Calculations on Ni4B3 in Pnma with vdW-DF3-opt2 yield a volume of 8.3 Å³/atom. Experiment gives it a volume of 8.36 Å³/atom (diffraction).
With HSE06, we obtain for xenotime YPO4 in I41/amd a calculated band gap of 7.84 eV. In experiments on YPO4 (I41/amd), the optical gap is 8.55 eV (powder, 7 K, exciton peak in VUV luminescence excitation spectrum).
Calculations on ceria (CeO2) in Fm-3m with r2SCAN+D4 yield a highest phonon at Γ with LO-TO splitting of 546 cm⁻¹ and a LO phonon at Γ of 546 cm⁻¹. As measured, CeO2 (Fm-3m) has a zone-centre LO phonon of 585 cm⁻¹ (F1u mode).
Calculations on Na2W2O7 in Cmce with LDA yield a static dielectric constant of 8.7. Experiment gives it a static permittivity of 8.1 (ceramic, microwave frequency).
With r2SCAN+rVV10, we obtain for BaY2CuO5 in Pnma a spin moment of Cu of 0.63 μB. In the lab, it shows an ordered moment of 0.55 μB (orthorhombic Pnma, for Cu, neutron diffraction).
With optB86b-vdW, we obtain for C14 YOs2 in P63/mmc a lattice constant a of 5.291 Å and a lattice constant c of 8.828 Å. In experiments on it, a = 5.307, c = 8.786 Å (MgZn2 type (C14)).
Calculations on Rb2In2(Te4O10)(TeO3)2 in P-1 (on the r2SCAN structure) with DD-RSH-CAM with spin-orbit coupling yield a calculated band gap of 5.72 eV.
Calculations on cerussite (PbCO3) in Pnma with optB88-vdW yield a formation energy of -1.53 eV/atom. Experiment gives it a formation enthalpy of -699.1 kJ/mol, or -1.449 eV/atom (orthorhombic, 298 K).
With RPBE, we obtain for spinel CdIn2O4 in Fd-3m a volume of 14.9 Å³/atom. In the lab, it shows a volume of 13.75 Å³/atom (diffraction).
Calculations on CaI2 in P-3m1 with BLYP (remark: it relaxed far from the starting structure) yield a lattice constant a of 4.660 Å and a lattice constant c of 11.855 Å. Experiment gives it a = 4.48, c = 6.96 Å (diffraction).
With G₀W₀@r2SCAN, we obtain for 1T-ZrSe2 in P-3m1 (on the r2SCAN+rVV10 structure) a calculated least direct gap of 2.02 eV. Experimentally, it has a smallest direct gap of 1.61 eV.
With BLYP, we obtain for PbSiO3 in P2/c a calculated band gap of 3.20 eV.
Calculations on alpha-PbAlO(BO3) with revTPSS yield an elastic constant C33 of 148 GPa, an elastic constant C44 of 89.4 GPa and an elastic constant C66 of 56.7 GPa.
Calculations on CaZnOS in P6_3mc with r2SCAN yield a volume of 17.3 Å³/atom.
With PBE+D3, we obtain for Ni2ZrAl in Fm-3m a spin moment of Ni of 0.00 μB.
With PBEsol, we obtain for Th7Rh3 in P6_3mc a lattice constant a of 9.875 Å and a lattice constant c of 6.189 Å. In experiments on Th7Rh3 (P63mc), a = 10.031, c = 6.287 Å (D102).
With HSE06, we obtain for YSi2 in P6/mmm a volume of 18.9 Å³/atom. Experiment gives it a volume of 17.53 Å³/atom (diffraction).
With r2SCAN-L, we obtain for V2AlC MAX phase in P6_3/mmc (remark: without LO-TO splitting) a highest zone-center phonon of 688 cm-1.
Calculations on Ni3TeO6 in R3 with r2SCAN+rVV10 yield a longitudinal speed of sound of 6.90 km/s, a transverse speed of sound of 3.68 km/s and a Debye temperature of 563 K.
With PET-MAD (a learned potential that was trained on r2SCAN), at its own relaxed structure and not DFT's, we obtain for Na2SiO3 in Cmc2_1 a formation energy of -2.56 eV/atom. When it is measured, the formation enthalpy is -1554.9 kJ/mol (298 K).
With PBE0, we obtain for DyCuGe in P6_3mc a formation energy of -0.79 eV/atom.
With vdW-DF2, we obtain for wurtzite BeO in P6_3mc a volume of 7.2 Å³/atom. In experiments on BeO (P63mc), the volume is 6.90 Å³/atom (diffraction).
Calculations on Tl2Hg3Se4 in C2/c with r2SCAN0 yield a calculated least direct gap of 3.07 eV. In the lab, it shows an optical gap of 1.57 eV (at an unstated temperature).
With r2SCANh, we obtain for Bi2CdS4 in C2/m a calculated least direct gap of 2.40 eV.
Calculations on rock-salt NaCl in Fm-3m with LDA yield a lattice constant a of 5.463 Å. In experiments on NaCl (Fm-3m), a = 5.63 Å (X-ray diffraction).
Calculations on W in Im-3m with r2SCAN yield an isotropic shear modulus of 163 GPa, an isotropic Young's modulus of 419 GPa, an isotropic Poisson's ratio of 0.285, an elastic constant C11 of 561 GPa, an elastic constant C12 of 207 GPa and an elastic constant C13 of 207 GPa. Experiment gives W (Im-3m) a shear modulus of 150 GPa (approximate), a Young's modulus of 415 GPa (polycrystal, annealed, 99.5 wt% W), a Poisson's ratio of 0.27 (polycrystal, 298 K), a C11 of 523.3 GPa (single crystal, 300 K, adiabatic) and a C12 of 205 GPa (single crystal, 293 K).
Calculations on rock-salt CaS in Fm-3m with PBEsol yield a highest phonon at Γ with LO-TO splitting of 344 cm⁻¹ and a LO phonon at Γ of 344 cm⁻¹. Experimentally, it has a zone-centre LO phonon of 342 cm⁻¹.
With G₀W₀@HSE06, we obtain for NaBaP3O9 in P2_12_12_1 (on the r2SCAN structure) a calculated least direct gap of 9.69 eV.
With BLYP, we obtain for PrAlO3 in R-3c a lattice constant a of 5.454 Å and a lattice constant c of 13.211 Å. In experiments on it, a = 5.334, c = 12.97 Å.
With PBE0, we obtain for delta-YH2 a formation energy of -0.78 eV/atom. As measured, it has a formation enthalpy of -226 kJ/mol (from hydrogen-saturated metal and H2 gas, van't Hoff plot).
Calculations on GdPt2 in Fd-3m with PBEsol (remark: in its own antiferromagnetic order) yield a magnetic moment of 0.00 μB/atom. As measured, GdPt2 (Fd-3m) has a net moment of 2.33 μB/atom (roughly, by magnetic measurements).
Calculations on dhcp La in P63/mmc with r2SCAN+D4 yield a magnetic moment of 0.00 μB/atom.